First-principles data

NaAlSe2 (R-3m) was studied in r²SCAN+D3(BJ), where its calculated Eg (direct) equals 2.695 eV.
Within HISS, B2 O6 Sn1 Ti1 (R-3, rhombohedral) (-0.8% biaxial strain in the (11-20) plane) is found to have a calculated Eg (direct) of 3.600 eV.
Within HSE12s, Ca2 N4 Sn1 Zr1 (P2/m, monoclinic) is found to have a calculated Eg (direct) of 2.401 eV, a harmonic average of the effective mass of holes over crystal directions of 0.461 m₀, an arithmetic mean of the Voigt and Reuss shear moduli of 118.8 GPa, a modulus of elasticity (Hill average) of 290.1 GPa, a Voigt-Reuss-Hill Poisson ratio ν_VRH of 0.221 and a polycrystalline longitudinal elastic wave velocity vl of 7.749 km s⁻¹.
Within GW (G₀W₀@HSE06), Ga2 In1 N6 Sc3 (P3m1, trigonal) (on the lattice of Sc3InAl2N6) is found to have a calculated Eg (direct) of 2.232 eV.
Ga3Al2AsSb4 (Imm2) (+1.5% uniaxial strain along [010]) was studied in GW (G₀W₀@HSE06), where its calculated Eg (direct) equals 1.105 eV.
Within B1WC, MgSn2S3 (Immm) (on the lattice of MgPb2S3) is found to have a calculated Eg (direct) of 1.367 eV.
Mg1 S2 Se1 Zn2 (P3m1, trigonal) was studied in GW (G₀W₀@HSE06), where its calculated Eg (direct) equals 3.461 eV.
Within hybrid DFT (HSE06), NaSrP (R-3m) is found to have a calculated Eg (direct) of 1.549 eV.
Within mBJ, Al2 In1 N1 P2 (I-4m2, tetragonal) (-4.5% uniaxial strain along [001], other dimensions held) is found to have a calculated Eg (direct) of 1.371 eV.
Within hybrid DFT (HSE06), Mg1 Pb1 Se1 Te1 (R3m, rhombohedral) is found to have a calculated Eg (direct) of 1.480 eV.
Al5C3N (P63mc) (+1.5% biaxial strain in the (10-10) plane) was studied in HSE12s, where its calculated Eg (direct) equals 2.461 eV.
AgH4WNS4 (I-4) was studied in DD-PBE0+SOC, where its calculated Eg (direct) equals 3.132 eV.
Ga2 Mg1 O4 (Cmcm, orthorhombic) was studied in rVV10, where its calculated Eg (direct) equals 3.029 eV.
ordered Rb0.5Li0.5Br (Immm, orthorhombic) (at 3 GPa) was studied in DFT (r2SCAN), where its calculated Eg (direct) equals 5.080 eV.
GaAl3N4 (P3m1) (+0.75% uniaxial strain along [0001]) was studied in DSH, where its calculated Eg (direct) equals 5.283 eV. As measured, Al0.75Ga0.25N (alloy, wurtzite, P63mc) has a band gap of 5.25 eV (film, 300 K, deep-UV photoluminescence).
C1 S2 (R-3c, rhombohedral) was studied in HSE06+D3(BJ), where its calculated Eg (direct) equals 3.919 eV.
Ge1 N8 Sc6 Zn1 (P-42m, tetragonal) was studied in hybrid DFT (HSE06), where its calculated Eg (direct) equals 3.111 eV.
Within hybrid DFT (HSE06), 3R-MoTe2 (R3m, rhombohedral) (at 3 GPa) is found to have a calculated Eg (direct) of 1.577 eV. In experiments on MoTe2 (P63/mmc), the smallest direct gap is 1.06 eV (roughly, as the A exciton's energy, at an unstated temperature, by spectroscopic ellipsometry, on exfoliated multilayer flakes).
YScO3 (Imma) (at 15 GPa) was studied in r²SCAN0, where its calculated Eg (direct) equals 6.689 eV.
Within r²SCANh, Ca2 Mg1 N2 (C2/m, monoclinic) (+1% biaxial strain in the (001) plane, other dimensions held) is found to have a calculated Eg (direct) of 1.237 eV.
Within HISS, C1 Ge2 Si5 (I-42m, tetragonal) (+1.5% shear strain between [110] and [001]) is found to have a calculated Eg (direct) of 1.163 eV, an energy difference ΔE with respect to the unstrained lattice of 1.313 meV/atom and a τ_shear of 1.613 GPa.
Al5P2As3 (Imm2) was studied in hybrid DFT (HSE06), where its calculated Eg (direct) equals 2.182 eV.
Within DFT (r2SCAN), Cd2 Sn2 Te5 Zn1 (R3m, rhombohedral) is found to have a calculated Eg (direct) of 1.150 eV.
Within hybrid DFT (HSE06), ordered Mg0.5Zn0.5Se0.25Te0.75 (Cm, monoclinic) is found to have a calculated Eg (direct) of 2.231 eV.
ordered Mg0.5Zn0.5S (R-3m, rhombohedral) was studied in N12, where its calculated Eg (direct) equals 2.429 eV.
Within GW (G₀W₀@r²SCAN), YScAl2N4 (P2/m) (+1.2% biaxial strain in the (001) plane) is found to have a calculated Eg (direct) of 1.718 eV.
wurtzite-stannite Ag2ZnSiS4 (+2% biaxial strain in the (001) plane, other dimensions held) was studied in r²SCAN+D4, where its calculated Eg (direct) equals 1.728 eV. Experiment gives unstrained Ag2ZnSiS4 (monoclinic, Pc) a band gap of 3.28 eV (direct).
Cs2 Hg1 Po2 (C2/m, monoclinic) was studied in hybrid DFT (HSE06), where its calculated Eg (direct) equals 1.789 eV.
LiIrSe2 (R-3m) (+3% biaxial strain in the (11-20) plane, other dimensions held) was studied in GLLB-SC, where its calculated Eg (direct) equals 1.590 eV.
Within HSE06+D3(BJ), Hf1 S1 Se1 (P3m1, trigonal) (+2% biaxial strain in the (0001) plane, other dimensions held) is found to have a calculated Eg (direct) of 1.908 eV, an energy difference ΔE with respect to the unstrained lattice of 9.309 meV/atom and a ⟨σ∥⟩ (tension positive) of 3.163 GPa.
Within DFT (r2SCAN), ordered In0.6Al0.4P0.8Sb0.2 (R3m, rhombohedral) (+1.5% biaxial strain in the (0001) plane) (remark: doubtful: the gap is so narrow that the bands may be crossed or inverted) is found to have a calculated Eg (direct) of 0.092 eV.
Within r²SCAN0+SOC, Ba1 F1 S2 Sc1 (P4/mmm, tetragonal) is found to have a calculated Eg (direct) of 3.524 eV.